Simulation summary

HfTiPd6 [P4/mmm] (1 + 1 superlattice) was studied in DFT-PBEsol, where its Debye temperature derived from elastic moduli equals 386.8 K. When CdCN2 (R-3m) is measured, the volume is 13.10 Å³/atom (diffraction). CdCN2 [R-3m] was studied in hybrid DFT (HSE06), where its V/N equals 13.3 Å3/atom. Nb4Se3S3 [P-1] (2 + 2 superlattice) was studied in hybrid DFT (HSE06) (remark: doubtful: the cells may differ in a second way, such as a distortion that only some of them made, so their differences needn't come from the stated change), where its electronic DOS in a window of about ±0.4 eV centered on the Fermi energy equals 0.271 states/eV per atom. Within mBEEF, ZrPdGa [P63/mmc] is found to have a theoretical bandgap of 0.00 eV. Within DFT-PBEsol, TaSeS [R3m] (1 + 1 superlattice) is found to have an electronic DOS in a window of about ±0.4 eV centered on the Fermi energy of 0.644 states/eV per atom. Within LAK, IrGe [Pnma] is found to have an electronic DOS in a window of about ±0.4 eV centered on the Fermi energy of 0.487 states/eV per atom. Cu$_2$Na$_2$BrClI$_2$ [P3m1] (1/1 SL) was studied in PET-OMat-S (machine-learned potential), where its E$_{form}$ equals -0.96 eV atom⁻¹. Within PBEsol+DMFT, VSr$_2$O$_3$ [P-3m1] (remark: not the ground state) is found to have a largest screened d-shell local moment in the paramagnetic phase of 2.934 μB and a largest instantaneous d-electron local moment of 3.006 μB. Within DFT-PBEsol, NbVRu3Ge2 [R3m] (1/1 superlattice) is found to have an electronic DOS in a window of about ±0.4 eV centered on the Fermi energy of 0.278 states/eV per atom. Measurements on InNb3 (Pm-3n) find a volume of 18.64 Å³/atom (diffraction). Within DFT-PBEsol, A15 InNb$_3$ is found to have a V/N of 18.2 Å3/atom. Within r2SCAN+rVV10, a sheet of Ni2SnTe2 (two layers, turned 180°, Te over Ni) is found to have an electron work function of 5.06 eV. Within hybrid DFT (HSE06), MoReB$_2$ [I-4m2] (1/1 SL) is found to have a theoretical bandgap of 0.00 eV. Within DFT (LDA), Zr$_2$Si [I4/mcm] is found to have an electronic DOS in a window of about ±0.4 eV centered on the Fermi energy of 0.623 states/eV per atom. Cd$_3$S$_2$Se [Cc] was studied in PET-MAD-S 1.6 (machine-learned potential), where its V/N equals 26.4 Å3/atom. In the lab, MgS (Fm-3m) shows a volume of 17.61 Å³/atom (diffraction). wurtzite MgS was studied in DFT-PBEsol, where its V/N equals 22.5 Å3/atom. Cr$_4$VNb [F-43m] (1/1 SL) was studied in DFT (r2SCAN), where its E$_{form}$ equals 0.20 eV atom⁻¹.